Computed values

anti-ReO3 Cu3N, (110) in-plane biaxial strain of +0.8%; r2SCAN; strain energy 0.924 meV atom⁻¹; average in-plane stress (σxx + σyy)/2 (tensile > 0) 1.353 GPa
Co2NiAl [Fm-3m, no. 225], -0.8% uniaxial strain parallel to [111]; SCAN; magnetization M 0.75 Bohr magnetons per atom
LaMnSiN [P4/nmm], -3.6% uniaxial strain along [001]; PBEsol+DMFT; theoretical band gap 0.00 eV
Mg4Ni3In [P4/mmm]; PBEsol; D(E) averaged from about 0.2 eV below to about 0.2 eV above EF 0.456 states/eV per atom
Sc4RhPt2Pd [R-3m, no. 166]; PBEsol; volume 17.1 Å³/atom
CdMn3Se2Te2 [R3m], at 0.5 GPa; LDA (remark: not the ground state); D(E) averaged from about 0.2 eV below to about 0.2 eV above EF 0.377 states/eV per atom; spin polarisation of the electronic states near the Fermi level -74.84 %; highest spin moment of any atom 4.751 Bohr magnetons
Sr3MoS6 [C2/m, no. 12]; LDA; D(E) averaged from about 0.2 eV below to about 0.2 eV above EF 0.339 states/eV per atom
ordered MgS0.5Se0.5 [I-42d, no. 122]; DD-r²SCANH; theoretical lowest direct bandgap 4.879 eV
Si [C2/m, no. 12], (010) in-plane biaxial strain of +1.2%; r2SCAN (remark: doubtful: the k-points may have missed a band edge, or a crossing of bands); CBM effective mass 0.30 m_0; vs experiment: unstrained Si (phase not stated): electron mass 0.19 m_e (lowest value of the anisotropic mass)
Nb3TiC2Ge2 [P3m1]; PET-MAD-S 1.6 (machine-learned potential); Voigt–Reuss–Hill shear modulus 82.76 GPa; E_VRH 213.6 GPa; c11 263.7 GPa; c12 98.32 GPa; c13 150.7 GPa; c33 204.6 GPa
ordered Sr2InZn3Sn1.5Ge2.5 [Fmm2, no. 42], (001) in-plane biaxial strain of +0.75%; r2SCAN; maximum first-shell bond length around zinc 2.861 Å; strain perpendicular to the (001) plane -0.394 %
CO2 phase III; rVV10 (remark: doubtful: two programs disagree under rVV10); volume 13.7 Å³/atom; vs experiment: CO2 (Pa-3): volume 14.82 Å³/atom (150 K, diffraction)
C2H8N2 [P21/c, no. 14], P = 3 GPa; HSE06+D3; theoretical lowest direct bandgap 6.146 eV
Ta2TiSi3C6 [P3m1], +2% biaxial strain in the (11-20) plane; HLE17 (remark: doubtful: the average over energy may be far from the value at the Fermi level itself, and can even change the other way); D(E) averaged from about 0.4 eV below to about 0.4 eV above EF 0.335 states/eV per atom
ordered Cd0.25Zn0.75S0.75Te0.25 [R3m, no. 160]; PBEsol (remark: without LO-TO splitting); top zone-centre optical mode 291 1/cm
MnGe [P213], spins up-up-down-down; PBEsol; volume 12.5 Å³/atom
Hf2ZrNi4Sb4 [I-42m]; PBEsol; volume 19.5 Å³/atom
Sc4TiSe3 [Cmmm, no. 65]; r2SCAN (remark: not the ground state); volume 21.3 Å³/atom
Hf2Pb2C [R-3m, no. 166]; rMS-RPBEl; formation energy per atom -0.47 eV/atom
TaMo2S5Te [P3m1, no. 156]; vdW-DF2; formation energy per atom -0.83 eV/atom
TaReTe4 [Pmmn, no. 59]; optB88-vdW (remark: doubtful: it includes the strain energy of another functional's geometry); formation energy per atom -0.12 eV/atom
W4BC [P2/c, no. 13], (100) in-plane biaxial strain of +0.75%; OFR2; D(E) averaged from about 0.4 eV below to about 0.4 eV above EF 0.443 states/eV per atom
double perovskite Ba2GdSbO6; r2SCAN; volume 15.3 Å³/atom
CoAg [P21/m, no. 11]; r2SCAN; bulk elastic modulus 128 GPa
TiScBr6 [R-3, no. 148]; SevenNet-l3i5 (machine-learned potential); volume 29.2 Å³/atom
ordered Ta0.5Nb0.5N [Imm2, no. 44], (001) in-plane biaxial strain of -2%; PBEsol; strain energy 24.01 meV atom⁻¹; average in-plane stress (σxx + σyy)/2 (tensile > 0) -18.39 GPa
ordered Mg0.5Zn0.5HfPt2 [R-3m, no. 166], +1.2% uniaxial strain parallel to [0001]; HSE06; theoretical band gap 0.00 eV
MgAl2O4 [Cmcm, no. 63]; PBEsol; CBM effective mass 0.36 m_0
LaLu2TaO7 [Cmcm, no. 63]; mBEEF (remark: doubtful: it includes the strain energy of another functional's geometry); formation energy per atom -3.67 eV/atom
NbIr2Al3 [P4/mmm, no. 123]; PET-OMat-S (machine-learned potential) (remark: without LO-TO splitting); top zone-centre optical mode 405 1/cm
Mo4Rh8Co3Ni [Cm, no. 8]; r2SCAN; volume 13.4 Å³/atom
Li6MoO6 [R-3]; PBEsol; volume 9.2 Å³/atom